Calculated properties

Within HSE06@PBE, orthorhombic WMo3Te8 in #25 (+1.6% biaxial strain in the (010) plane, other dimensions held) is found to have a calculated minimum vertical band gap of 1.329 eV.

Within PBE0@PBE, 3R-WS2 in R3m (-3% biaxial strain in the (0001) plane) is found to have a calculated minimum vertical band gap of 3.563 eV. In experiments on unstrained WS2 (3R, R3m), the smallest direct gap is 2.06 eV (77 K, A exciton transition energy, exciton binding not added).

Within DFT (r2SCAN), stannite-type Cu2ZnSnS4 (+1.6% uniaxial strain along [001], other dimensions held) is found to have a calculated minimum vertical band gap of 0.321 eV.

Within HSE06@PBE, SiC in P3m1 is found to have a calculated minimum vertical band gap of 3.611 eV. Experimentally, SiC (3C, F-43m) has a smallest direct gap of 5.8 eV (X5v-X1c critical point transition, assigned with band calculation, reflectivity).

beta-Y2Si2O7 in C2/m was studied in hybrid DFT (HSE06), where its calculated minimum vertical band gap equals 6.649 eV.

rhombohedral NaBiH6 in #148 (+1.5% biaxial strain in the (0001) plane, other dimensions held) was studied in DFT (r2SCAN) (remark: doubtful: the gap is so narrow that the bands may be crossed or inverted), where its calculated minimum vertical band gap equals 0.224 eV.

Within HSE06@PBE, Ca2ZnN2 in I4/mmm (-2.4% uniaxial strain along [110]) is found to have a calculated minimum vertical band gap of 1.913 eV. In experiments on unstrained Ca2ZnN2 (crystalline Ca2ZnN2, I4/mmm), the smallest direct gap is 1.9 eV (powder).

trigonal S in #154 (+0.75% biaxial strain in the (0001) plane) was studied in HSE06@PBE, where its calculated minimum vertical band gap equals 3.141 eV.

rhombohedral LiYSe2 in #166 was studied in hybrid DFT (HSE06), where its calculated minimum vertical band gap equals 3.582 eV.

SrHfCO in R3m (-2.4% biaxial strain in the (0001) plane, other dimensions held) was studied in HSE06@PBE, where its calculated minimum vertical band gap equals 1.598 eV.

GeTiO4 in P321 was studied in HSE03, where its calculated minimum vertical band gap equals 5.246 eV.

Within vdW-DF-C09, monoclinic SnSi6Ge7 in #5 is found to have a calculated minimum vertical band gap of 1.008 eV.

6H-ZnSe (+3% uniaxial strain along [1-100], other dimensions held) was studied in DFT (PBEsol), where its calculated minimum vertical band gap equals 1.103 eV. Measurements on unstrained ZnSe (F-43m) find a band gap of 2.7 eV (bulk).

Within hybrid DFT (HSE06), trigonal CaGaGeH in #156 is found to have a calculated minimum vertical band gap of 1.513 eV.

Within r²SCAN+D3(BJ), In7GaTe4Se4 in Pm (+2% uniaxial strain along [100]) is found to have a calculated minimum vertical band gap of 0.378 eV.

tetragonal Ca2ZnP2 in #139 was studied in DFT (PBE), where its calculated minimum vertical band gap equals 1.155 eV.

rhombohedral AsSbSe3 in #160 was studied in hybrid DFT (HSE06) (remark: doubtful: the step to a band edge, which was taken from another method's bands, may not hold here), where its calculated minimum vertical band gap equals 0.361 eV.

Within HSE06@PBE, trigonal Ga2Al4PAs5 in #156 (+3.6% shear strain between [0001] and [1-100]) is found to have a calculated minimum vertical band gap of 1.776 eV.

Within optB88-vdW, cubic HfPtSi in #216 is found to have a calculated minimum vertical band gap of 2.095 eV.

Within DFT-LDA, monoclinic PaOBr3 in #12 is found to have a calculated minimum vertical band gap of 1.817 eV.

Within AM05, tetragonal Na4SSe in #123 is found to have a calculated minimum vertical band gap of 2.313 eV.

Within GW (G0W0@PBE), trigonal ScAlN2 in #156 (on the lattice of InAlN2) is found to have a calculated minimum vertical band gap of 4.448 eV.

Within r²SCAN+D3(BJ), hexagonal AlB5N6 in #189 (+1.5% uniaxial strain along [1-100]) is found to have a calculated minimum vertical band gap of 4.408 eV.

monoclinic In2O3 in #12 (-1% uniaxial strain along [001]) was studied in DFT (PBEsol), where its calculated minimum vertical band gap equals 0.892 eV. In experiments on unstrained In2O3 (bixbyite, Ia-3), the optical gap is 3.71 eV.